DFT results

Formula & Space group & Case & Theory & Remark & Result & lab value \\
\hline
SiGeC$_{2}$ & P4/mmm, #123 & (110) surface plane, 4.2 Å film & PBE & doubtful & density of states within about 0.2 eV of the Fermi level 0.527 states/eV per atom & - \\
MoWSe$_{4}$ & C2/m, #12 & two-dimensional (2D) nanosheet, 3 layers & r2SCAN+rVV10 & - & theoretical smallest direct gap 1.346 eV & bulk MoWSe4 (alloy, P63/mmc): smallest direct gap 1.56 eV (optical absorption at room temperature) \\
Sb2Se2Te & R-3m & neutral Sb-on-Se antisite, 35-atom cell, from the pure elements & PET-MAD-S 1.6+D3(BJ) (machine-learned potential) & - & formation energy 0.65 eV & - \\
ZnMgSe$_{2}$ & P3m1, #156 & - & GLLB-SC & - & mean electron effective mass 0.17 electron masses & - \\
hexagonal Gd$_{2}$O$_{3}$ & P$\bar{3}$m1, #164 & yttrium-for-gadolinium substitution, 1 in 12 & r2SCAN+D3(BJ)-ATM & - & net spin moment of the cell 77 μB; largest spin moment on one atom 6.829 μB & - \\
Zr$_{3}$Se$_{4}$S$_{2}$ & - & two-dimensional (2D) nanosheet & GFN1-xTB (tight binding) & doubtful: the cell and its end members may not have kept one structure & energy of mixing from ZrSe2 and ZrS2 as such sheets -17.74 meV/atom & - \\
Ga$_{5}$P$_{2}$As$_{2}$Sb & I$\bar{4}$m2, #119 & - & PET-OMat-S (machine-learned potential) & without LO-TO splitting & highest zone-center phonon frequency 335 cm⁻¹ & - \\
chalcopyrite LiInTe2 & I-42d & neutral Li-on-In antisite, 32-atom cell & r2SCAN & doubtful: the moment doesn't fit the electron count, so bands are partly filled on this k-mesh & net spin moment of the cell 0.788 μB; largest spin moment on one atom 0.065 μB & - \\
Co$_{5}$Fe$_{2}$ & C2/m, #12 & - & PBEsol & - & shortest distance between two atoms 2.434 Å & - \\
Au & - & (001) film, about 12 Å thick & r2SCAN & - & work function 4.90 eV & - \\
NbC & F$\bar{4}$3m, #216 & (110) surface plane, 6.8 Å film & LDA & doubtful: it includes the strain energy of another functional's geometry & surface energy 2.29 J/m² & NbC (Fm-3m): mean surface energy 2.35 J/m² \\
AlBN$_{2}$ & Cm, #8 & - & PBE+D3(BJ) & doubtful: it includes the strain energy of another functional's geometry & formation energy -1.24 eV per atom & - \\